Computed values

Task: estimate the PBE result for the point defect Ga_As[0] in GaAs (gallium(III) arsenide) (#156) (36-atom cell, Ga-rich) (remark: doubtful).
Answer: energy of formation 1.14 eV

Task: estimate the HSE06@PBE result for the (010) surface of Cd3HgZnTe5 (#8) (6.8 Å film).
Answer: ionization potential 5.57 eV

Task: estimate the PBE result for the (110) surface of Mo (molybdenum) (#229) (15.7 Å film).
Answer: surface energy per unit area 2.84 J/m²
Measurements on Mo (bcc, Im-3m) find a mean surface energy of 2.2 J/m².

Q: What does MACE-MPA-0 (machine-learned potential) give for β-MgPd3 (Pm-3m)?
A: The E_form is -0.48 eV/atom.

Q: What does PBE give for YSc2AlN4 (R3m)?
A: The calculated bandgap energy is 0.25 eV.

Task: estimate the PBE result for the (100) surface of YSc4N5 (#12) (9.4 Å film).
Answer: mean nearest-neighbor separation 2.107 angstrom, geometric slab thickness excluding atomic radii 7.906 angstrom and shortest interatomic distance 2.023 angstrom

Task: estimate the LDA result for a neutral Zr vacancy (4-fold site) in Zr3GeO8 (I-42m) (24-atom cell).
Answer: net magnetic moment of the simulation cell (spin only) 4 μB and largest on-site spin moment 0.665 μB

Q: What does r2SCAN+SOC give for a neutral Se vacancy (site 1 of 5) in W2Mo2S3Se5 (P3m1) (36-atom cell, from the pure elements) (remark: doubtful: it includes the strain energy of another functional's geometry)?
A: The energy of formation is 2.99 eV.

Q: What does PBE give for ordered In0.5Ga0.5P (#31)?
A: The length of lattice vector a is 4.035 angstrom, the lattice constant b is 7.035 angstrom, the cell length c is 6.628 angstrom, the ρ_calc is 4.351 g/cm³, the mean nearest-neighbor separation is 2.429 angstrom and the shortest interatomic distance is 2.376 angstrom.

Task: estimate the PBEsol result for the point defect V_Na[0] in O3-sodium cobalt oxide (28-atom cell, from the pure elements).
Answer: energy of formation 1.50 eV

Q: What does BLYP give for a neutral Zr vacancy (next to 6 N) in HfZr2CN2 (P3m1) (24-atom cell, from the pure elements) (remark: doubtful: it includes the strain energy of another functional's geometry)?
A: The energy of formation is 2.26 eV.

Task: estimate the WC result for Ta3NbGe2Se2 (#5).
Answer: V/N 17.5 Å^3/atom

Task: estimate the SCAN result for the (110) surface of hawleyite (cadmium(II) sulfide) (6.3 Å film).
Answer: ionization potential 6.15 eV
In experiments on CdS (phase not stated), the ionisation energy is 6.7 eV (single crystal, (110) face, 1x1 surface).

Q: What does HSE06 give for an isolated sheet of Sb3AsN4 (remark: doubtful)?
A: The EA is 2.83 eV.

Q: What does rev-vdW-DF2 give for CrSeTe (P3m1)?
A: The net magnetic moment μ is 0.78 Bohr magnetons per atom.

Q: What does r2SCAN give for LaLu5ScAlO12 (#8)?
A: The average distance from Al to its 4 nearest neighbors is 1.792 angstrom and the average distance from Sc to its 4 nearest neighbors is 1.969 angstrom.

Task: estimate the PBEsol result for the point defect V_N[0] (next to 4 Hf and 2 Ti) in HfTi2N3 (#139) (30-atom cell).
Answer: mean radial displacement of the defect's first coordination shell (positive outward) 0.030 angstrom and largest displacement of a host atom 0.048 angstrom

Task: estimate the HSE06 result for sphalerite zinc(II) selenide.
Answer: calculated smallest valence-to-conduction band gap at the same k-point 2.521 eV
As measured, it has a band gap of 2.6 eV (300 K).

Q: What does PBEsol give for the (001) surface of orthorhombic tungsten monophosphide (12.5 Å film)?
A: The work function Φ is 4.90 eV.

Task: estimate the PBEsol result for the point defect S_P (site 1 of 3) in ordered GaP0.75As0.25 (#160) (1 in 12).
Answer: substitution energy E_sub 0.45 eV

Q: What does PBE give for S substituting for F in GaF3 (R-3c) (4.17% S)?
A: The net magnetic moment of the simulation cell (spin only) is 1 μB and the largest on-site spin moment is 0.926 μB.

Task: estimate the PBE result for PdSeS (P213) (remark: doubtful: the cell and its end members may not have kept one structure).
Answer: mixing enthalpy with respect to Pa-3 PdSe2 and Pa-3 PdS2 19.11 meV atom⁻¹

Q: What does PBE give for a (10-10) surface slab of PdCrSb2 (about 7 Å thick, with P for the outermost Sb)?
A: The work function Φ is 4.84 eV.

Task: estimate the r2SCAN result for Ga5AlAs6 (#21).
Answer: ρ_calc 5.014 g/cm³, mean nearest-neighbor separation 2.453 angstrom, length of lattice vector a 5.670 angstrom, lattice constant b 17.01 angstrom, cell length c 5.667 angstrom and average distance from As to its 4 nearest neighbors 2.455 angstrom

Task: estimate the PW91 result for the (0001) surface of SrCd2P2 (#164) (7.3 Å film).
Answer: calculated smallest valence-to-conduction band gap at the same k-point 0.807 eV
Experimentally, SrCd2P2 (P-3m1) has a band gap of 1.29 eV (a direct gap, at 298 K, by photoluminescence, on a powder).

Q: What does PBEsol give for Ga substituting for Si (site 5 of 9) in GeSi9 (R3m) (1 in 36) (remark: doubtful: two programs disagree under PBEsol)?
A: The net magnetic moment of the simulation cell (spin only) is 0.407 μB.

Task: estimate the MACE-MPA-0 (machine-learned potential) result for In2AlNP2 (#156).
Answer: Hill-averaged shear modulus GH 33.93 GPa, Hill-averaged Young's modulus 89.39 GPa, C11 140.4 GPa, C12 56.74 GPa, C13 48.43 GPa and C33 145.5 GPa

Q: What does optB86b-vdW give for the (110) surface of MoCoSi (F-43m) (9.7 Å film) (remark: doubtful)?
A: The density of states N(E) averaged over approximately EF ± 0.2 eV is 0.606 states/eV per atom and the spin polarisation of the electronic states near the Fermi level is 5.00 %.

Task: estimate the r2SCAN result for the (110) surface of HfZrNbN3 (#107) (6.7 Å film).
Answer: work function Φ 2.32 eV

Task: estimate the PBEsol result for N substituting for C (site 6 of 6) in SnSi5C6 (P3m1) (1 in 24).
Answer: substitution energy E_sub -1.25 eV

Task: estimate the PBEsol result for ordered Mg0.75Zn0.25O (#166).
Answer: E_form -2.42 eV/atom

Q: What does PBE+D3(BJ) give for an isolated sheet of Hf3ZrSSe7 (#8) (1 layer)?
A: The hole effective mass (harmonic mean over directions) is 0.181 mₑ.